| crystal | space group | system | theory | calculated smallest valence-to-conduction band gap at the same k-point [eV] | expt. |
|---|---|---|---|---|---|
| delafossite ScCuO2 | R-3m | +2.25% shear, axes [11-20] and [1-100] | HSE06+D3(BJ)-ATM | 3.637 | unstrained ScCuO2 (3-layer polytype, R-3m): optical gap = 3.88 eV (powder, UV-vis absorption spectra) |
| trigonal Li2ThN2 | P-3 | pressurized to 3 GPa | DFT (PBEsol) | 2.257 | - |
| trigonal ordered Ga0.5Al0.5N | P3m1 | - | WC | 2.661 | - |
| cubic perovskite BaTiO3 | - | - | r²SCAN0 | 4.274 | band gap = 3.41 eV (thermal gap from high-temperature equilibrium conductivity (above 600 C), conductivity minimum vs PO2) |